Calculated properties

Crystal  Symmetry  Case  Method  Remark  Result  measured
magnesium vanadium iodide (Mg<sub>2</sub>VI<sub>6</sub>)  P-1  sulfur dopant on an iodine site (next to 3 Mg), 1/24 substitution  rVV10  -  substitution energy E<sub>sub</sub> 0.55 eV  -
zinc silicate (Zn<sub>2</sub>SiO<sub>4</sub>)  I-42m  -  HSE06 hybrid DFT  -  computed minimum vertical band gap 5.120 eV  Zn2SiO4 (willemite, R-3): band gap = 5.4 eV
magnesium nickel oxide (MgNi<sub>2</sub>O<sub>4</sub>)  C2/m  -  PBEsol+DMFT  -  maximum dynamically screened moment of a d shell in the paramagnetic state 1.632 μ_B; largest instantaneous d-shell moment m<sub>inst</sub> 1.752 μ_B  -
Ta3Si5C8  P3m1  Nb substituting for Ta (site 1 of 3), 16.7% Nb  HSEsol  -  density of electronic states g(E) within roughly 0.4 eV on either side of the Fermi level 0.234 states/eV per atom  -
Sc-Rh compound Sc<sub>3</sub>Rh  Pnma  (001)-oriented surface, slab thickness = 9.0 Å  HSE06 hybrid DFT  -  electron work function 2.89 eV  -
ordered Ba<sub>0.25</sub>Sr<sub>0.75</sub>Au<sub>2</sub>AlSn  I4mm  -  SOGGA11  -  mixing enthalpy with respect to P4/nmm BaAu<sub>2</sub>AlSn and P4/nmm SrAu<sub>2</sub>AlSn -0.333 meV/atom  -
W-Rh-Co compound W<sub>2</sub>RhCo  I4/mmm  vanadium dopant on a tungsten site, 1/16 substitution  r2SCAN+SOC  -  density of electronic states g(E) within roughly 0.4 eV on either side of the Fermi level 0.576 states/eV per atom  -
Pt2PdNi6  P42/mnm  Mn substituting for Pd, 1 in 4  DFT (PBEsol)  -  substitution energy E<sub>sub</sub> -0.46 eV  -
SnPt2SSe5  P3m1  neutral Se vacancy (site 2 of 5), 36-atom cell, from the pure elements  HSE06+D3(BJ)  doubtful: it includes the strain energy of another functional's geometry  E<sub>f</sub> 2.70 eV  -
(100) ordered Hg<sub>0.8</sub>Zn<sub>0.2</sub>S surface  I-4m2  slab thickness = 6.1 Å  HSE06 hybrid DFT  -  CBM depth below vacuum 4.18 eV  -
Au8Cu  I4/mmm  neutral O interstitial, 27-atom cell  WC  -  density of electronic states g(E) within roughly 0.4 eV on either side of the Fermi level 0.275 states/eV per atom  -
Cs2MgCl4  I4/mmm  (100) surface, 10.1 Å film  PET-MAD-S 1.6 (machine-learned potential)  -  γ<sub>surf</sub> 0.23 J m⁻²  -
Au-Cu-Sn-Bi compound Au<sub>2</sub>Cu<sub>2</sub>Sn<sub>3</sub>Bi  P3m1  (11-20)-oriented surface, slab thickness = 10.7 Å  BEEF-vdW  doubtful: it includes the strain energy of another functional's geometry  γ<sub>surf</sub> 0.64 J m⁻²  -
SrAu<sub>2</sub>SiTe<sub>3</sub>Se  P1  -  r2SCAN meta-GGA  -  formation energy per atom -0.62 eV atom⁻¹  -
Ba-Pt-Pd compound Ba<sub>8</sub>Pt<sub>3</sub>Pd<sub>2</sub>  C2/m  neutral platinum monovacancy (site 1 of 2), 26-atom host supercell  HSE06 hybrid DFT  -  density of electronic states g(E) within roughly 0.4 eV on either side of the Fermi level 0.440 states/eV per atom  -
Ti-Fe-Pt compound TiFePt<sub>2</sub>  -  (100)-oriented film, ~8 Å thick ({110} of the parent tetragonal lattice), outermost Fe replaced by Ru  DFT (PBEsol)  -  net spin moment 0.32 μB per atom  -
tantalum platinum selenide (TaPtSe<sub>5</sub>)  Cmcm  atomically thin sheet, layer number N = 1  MS-B86bl  doubtful  electron work function 5.30 eV  -
Hg3ZrSe2Cl6  P21/c  -  HSE06+D3  -  lattice parameter a 6.631 angstrom; unit cell dimension b 7.664 angstrom; c-axis length 13.32 angstrom  a = 6.633, c = 13.113 Å (diffraction, on the paper's own axes)
WMo3P6SbAs  Cm  -  r2SCAN meta-GGA  -  bulk modulus B 169 GPa  -
SnGe13C2  Cm  neutral C vacancy (site 1 of 2), 48-atom cell  r2SCAN meta-GGA  -  avg. 1NN radial relaxation around the defect (+ outward, − inward) -0.926 angstrom; largest atomic shift in the host crystal 0.926 angstrom  -
Ba-Au-Ag compound Ba<sub>3</sub>Au<sub>3</sub>Ag<sub>2</sub>  Cmcm  (110)-oriented surface, slab thickness = 8.8 Å  DFT-LDA  doubtful: it includes the strain energy of another functional's geometry  γ<sub>surf</sub> 0.95 J m⁻²  -
cobalt zirconium germanide (Co<sub>2</sub>ZrGe<sub>2</sub>)  I4/mmm  (100)-oriented surface, slab thickness = 7.5 Å  r2SCAN-L  doubtful: it includes the strain energy of another functional's geometry  γ<sub>surf</sub> 2.07 J m⁻²  -
Sc-Ru-In compound Sc<sub>3</sub>Ru<sub>2</sub>In<sub>3</sub>  P31m  neutral scandium monovacancy, 24-atom host supercell  PBEsol+DMFT  -  maximum dynamically screened moment of a d shell in the paramagnetic state 0.103 μ_B; largest instantaneous d-shell moment m<sub>inst</sub> 1.482 μ_B  -
wadsleyite (magnesium orthosilicate)  -  bismuth dopant on a silicon site, 1/4 substitution  HSEsol  -  computed largest energy gap near the Fermi level 3.026 eV; computed HOMO-LUMO gap 1.104 eV; total magnetic moment per cell 1 μ_B; largest local magnetic moment (spin contribution) 0.264 μ_B  undoped Mg2SiO4 (forsterite, Pnma): band gap = 8.7 eV (300 K, normal-incidence specular reflectance)
La2ZnPtO6  R-3  -  DFT (PBEsol)  -  electron effective mass m* 1.45 m0  -
barium lanthanum oxide (Ba<sub>2</sub>LaO<sub>3</sub>)  Immm  (001)-oriented surface, slab thickness = 11.5 Å  SevenNet-0 (machine-learned potential)  -  γ<sub>surf</sub> 0.06 J m⁻²  -
W4S7Te  Pm  I substituting for S (site 6 of 7), 1 in 28  optB88-vdW  -  computed largest energy gap near the Fermi level 0.659 eV; computed HOMO-LUMO gap 0.000 eV  -
Zr-Pd-Ag compound ZrPdAg  P6<sub>3</sub>/mmc  (10-10)-oriented surface, slab thickness = 12.3 Å  rev-vdW-DF2  -  computed energy band gap 0.00 eV  -
ordered Hf<sub>0.5</sub>Ti<sub>2.5</sub>N<sub>2</sub>O<sub>3</sub>  Cm  zirconium dopant on a titanium site (site 2 of 5), 1/15 substitution  DFT (PBEsol)  -  substitution energy E<sub>sub</sub> -0.45 eV  -
ordered Ge<sub>0.75</sub>Si<sub>0.25</sub>C  Pm  neutral carbon antisite on the germanium site (1-fold site), 32-atom host supercell  DFT (PBEsol)  -  density of electronic states g(E) within roughly 0.4 eV on either side of the Fermi level 0.233 states/eV per atom  -
ordered Hf<sub>0.5</sub>Ti<sub>0.5</sub>S<sub>0.25</sub>Se<sub>1.75</sub>  P3m1  neutral sulfur antisite on the selenium site (site 5 of 7), 36-atom host supercell  r2SCAN+D3(BJ)  -  avg. 1NN radial relaxation around the defect (+ outward, − inward) -0.032 angstrom; largest atomic shift in the host crystal 0.033 angstrom  -
beta-copper(II) orthovanadate  -  bismuth dopant on a copper site (site 1 of 2), 1/6 substitution  HSE06 hybrid DFT  not the ground state; doubtful  computed largest energy gap near the Fermi level 2.212 eV  Cu3V2O8 (phase not stated): band gap = 2.0 eV (n-type, approximate)